DFT results

PtK2C2 (P-3m1, No. 164) | PET-OMat-S (machine-learned potential) | V/N 24.6 Å3/atom
rock-salt NaBr (Fm-3m) | DFT (r2SCAN) | V/N 26.4 Å3/atom; vs lab value: volume 26.65 Å³/atom (305 K, diffraction)
NbScSi2 (Pmc21, No. 26) | MACE-MPA-0 (machine-learned potential) | V/N 16.3 Å3/atom
PtPdGeSi (Pmn21, No. 31) | DFT (PBE) | V/N 16.1 Å3/atom
LaCeTeI2 (R3m, No. 160) | PBE+D3(BJ) | V/N 36.4 Å3/atom
cubic antiperovskite Sr3NBi | DFT (r2SCAN) | V/N 28.6 Å3/atom
Ti3CN2 (P-3m1) | PET-OMAD-S (machine-learned potential) | V/N 9.5 Å3/atom
SnGeSi (P3m1, No. 156) | PET-OMat-S (machine-learned potential) | V/N 26.6 Å3/atom
Mg2CaP2O8 (R3m, No. 160) | DFT (PBEsol) | V/N 10.3 Å3/atom
Zn3Cd2MgO6 (C2, No. 5) | PBE+D3(BJ) | V/N 13.5 Å3/atom
SrBaO2 (P4/mmm, No. 123) | DFT (PBE) | V/N 19.9 Å3/atom
Li4AsP3Se8 (Cm) | DFT (PBEsol) | V/N 19.9 Å3/atom
AlIn2Sc3N6 (C2/m, No. 12) | SevenNet-0+D3(BJ) (machine-learned potential) | V/N 11.2 Å3/atom
WMo2Si6 (C222) | DFT (r2SCAN) | V/N 13.3 Å3/atom
Mn (Fm-3m) | DFT (PBEsol) | V/N 10.4 Å3/atom; vs lab value: Mn (I-43m): volume 12.21 Å³/atom (298 K, diffraction)
Zr2GeSiO8 (Pm, No. 6) | DFT (PBE) | V/N 11.0 Å3/atom